Calculated properties

Q: What does MACE-MPA-0 (machine-learned potential) give for CuO₆Sn₂Zn (R3)?
A: The bulk modulus is 170 GPa.

Q: What does SevenNet-l3i5 (machine-learned potential) give for Zr2NTe (Pmm2)?
A: The shear modulus (Hill average) is 29.38 GPa, the Young's modulus (Hill average) is 81.76 GPa, the Poisson's ratio (Hill average) is 0.392, the longitudinal speed of sound in a polycrystal is 4.785 km/s, the transverse speed of sound in a polycrystal is 2.021 km/s and the elastic Debye temperature is 256.3 K.

Task: estimate the DFT-r2SCAN result for As₃Ga₂In₄P₃ (Cm) (uniaxially strained by -2% along [001]).
Answer: energy relative to the unstrained cell 2.082 meV/atom and uniaxial stress, positive in tension -1.283 GPa

Task: estimate the r²SCAN+D3(BJ) result for CdGa₂O₆Pb (P3̄m1).
Answer: density of states within about 0.2 eV of the Fermi level 0.297 states/eV per atom

Q: What does DFT-r2SCAN give for MoN₄TiZr₂ (I4̄m2) (-1% (001) biaxial strain)?
A: The strain normal to the (001) plane is 0.431 %.

Task: estimate the DFT-PBE result for Nb5N6 (P63/mcm) (-1.6% biaxial strain in the (10-10) plane).
Answer: lattice constant c 10.24 Å, density 7.564 g/cm³, mean distance to the nearest neighbour 2.131 Å, shortest distance from Nb to its first shell of neighbours 2.116 Å, longest distance from Nb to its first shell of neighbours 2.199 Å and strain normal to the (10-10) plane 1.146 %
As measured, unstrained Nb5N6 (P63/mcm) has a = 5.193, c = 10.38 Å (diffraction).

Task: estimate the PET-OMat-S (machine-learned potential) result for half-Heusler LiMgP.
Answer: volume 18.0 Å³/atom

Q: What does EAM (force field) give for Al₄Cu₁₅ (P4/mmm) (+4.5% (001) biaxial strain)?
A: The volume is 12.7 Å³/atom.

Task: estimate the DFT-PBEsol result for FeNi₂Pt₃ (P2/m) (-0.8% (001) biaxial strain).
Answer: density of states within about 0.4 eV of the Fermi level 1.220 states/eV per atom, spin polarisation near the Fermi level -29.67 %, largest spin moment on one atom 2.890 μB, energy relative to the unstrained cell 2.602 meV/atom and mean in-plane stress, positive in tension -3.732 GPa

Task: estimate the rev-vdW-DF2 result for MoS₄Ti (P6̄m2) (uniaxially strained by -0.5% along [11̄00]).
Answer: mean transverse strain 0.107 %

Task: estimate the DFT-PBEsol result for a sheet of MgCdCl4 (-1% uniaxial strain in its plane, at right angles to a shortest lattice vector).
Answer: lattice constant a 6.450 Å, lattice constant b 7.381 Å, mean distance to the nearest neighbour 2.524 Å, height between the outermost atoms 2.856 Å, shortest distance from Cd to its first shell of neighbours 2.616 Å and longest distance from Cd to its first shell of neighbours 2.629 Å

Q: What does r²SCAN+D3(BJ) give for gahnite (zinc aluminate) (remark: doubtful)?
A: The hole mass (harmonic mean over directions) is 0.940 m_e.

Q: What does DFT-PBE give for AlC₂Nb (P6₃mc)?
A: The elastic Debye temperature is 531.8 K.

Task: estimate the SCC-DFTB (tight binding) result for 2H-metallic silver (+2.4% (101̄0) biaxial strain).
Answer: lowest optical phonon at the zone centre (negative if imaginary) 36.16 cm⁻¹

Task: estimate the DFT-PBEsol result for CaO₉Pb₂Ta₃ (P4/mmm) (+0.5% (001) biaxial strain).
Answer: density of states within about 0.4 eV of the Fermi level 0.353 states/eV per atom, energy relative to the unstrained cell 0.764 meV/atom and mean in-plane stress, positive in tension 2.158 GPa

Q: What does DFT-r2SCAN give for C₂Nb₃W (Cm) (remark: doubtful: it includes the strain energy of another functional's geometry)?
A: The formation energy is -0.51 eV/atom.

Task: estimate the DFT-PBE result for kesterite copper zinc tin selenide ((001) plane strained biaxially by +2%, remaining dimensions unchanged).
Answer: energy relative to the unstrained cell 6.692 meV/atom and mean in-plane stress, positive in tension 2.214 GPa

Task: estimate the HSE06@PBE result for GaIn₂N₆Sb₃ (Cm).
Answer: computed smallest direct gap 1.662 eV

Task: estimate the DFT-PBE result for Hf₂InN₅Sc₂ (R3̄m) (uniaxially strained by -2% along [112̄0]).
Answer: computed smallest direct gap 0.868 eV

Task: estimate the DFT-r2SCAN result for HfTi3N4 (C2/m) (+1.5% biaxial strain in the (001) plane).
Answer: lattice constant a 10.25 Å, lattice constant b 3.101 Å, lattice constant c 5.263 Å, density 7.621 g/cm³, mean distance to the nearest neighbour 2.127 Å and shortest distance from N to its first shell of neighbours 2.087 Å

Task: estimate the DFT-PBE result for a free-standing 2D crystal of MoTe₄W.
Answer: work function 4.40 eV

Task: estimate the DFT-PBEsol result for 4H-SiC (P63mc) (+1.6% uniaxial strain along [1-100]).
Answer: energy relative to the unstrained cell 3.801 meV/atom and uniaxial stress, positive in tension 7.330 GPa

Q: What does DFT-PBE give for Na2Bi2S3Se (Imm2) (remark: doubtful: the k-points may have missed a band edge, or a crossing of bands)?
A: The computed band gap is 0.81 eV.

Q: What does SevenNet-0 (machine-learned potential) give for N₂TaV (P6̄) (uniaxially strained by +0.75% along [0001])?
A: The energy relative to the unstrained cell is 0.597 meV/atom and the uniaxial stress, positive in tension is 2.381 GPa.

Q: What does PBE+D3(BJ) give for lanthanum orthoarsenate (I4₁/amd) (at 12 gigapascals)?
A: The volume is 14.0 Å³/atom.

Q: What does PET-MAD-S 1.6 (machine-learned potential) give for tungsten diphosphide (C2/m) (uniaxially strained by +1.5% along [010])?
A: The volume is 14.8 Å³/atom.
When unstrained WP2 (C2/m) is measured, the volume is 14.60 Å³/atom (diffraction).

Task: estimate the DFT (LDA) result for NiAs-type manganese monoselenide.
Answer: largest spin moment on one atom 3.927 μB

Q: What does DFT-r2SCAN give for C₄NbTa₂Ti (P2/m) (+0.75% (001) biaxial strain)?
A: The lattice constant a is 5.475 Å, the lattice constant b is 3.166 Å, the lattice constant c is 5.422 Å, the density is 10.33 g/cm³, the mean distance to the nearest neighbour is 2.222 Å and the shortest distance from Ta to its first shell of neighbours is 2.217 Å.

Task: estimate the SevenNet-l3i5 (machine-learned potential) result for BaO₆Ru₂Sr (Amm2) ((010) plane strained biaxially by +1%, remaining dimensions unchanged).
Answer: energy relative to the unstrained cell 2.509 meV/atom and mean in-plane stress, positive in tension 3.006 GPa

Task: estimate the PET-OMat-S (machine-learned potential) result for Se₈SiTi₃ (C2/m) (-2.4% (100) biaxial strain).
Answer: volume 21.3 Å³/atom

Q: What does DFT (LDA) give for Ge₄SeSnTe₄ (R3m)?
A: The formation energy is -0.13 eV/atom.

Task: estimate the PBE+D3(BJ) result for Cu₂S₂Se₂W (Fmm2) (at 4 gigapascals).
Answer: lattice constant a 7.526 Å, lattice constant b 7.668 Å, lattice constant c 9.501 Å, density 6.457 g/cm³, mean distance to the nearest neighbour 2.286 Å and shortest distance from Se to its first shell of neighbours 2.366 Å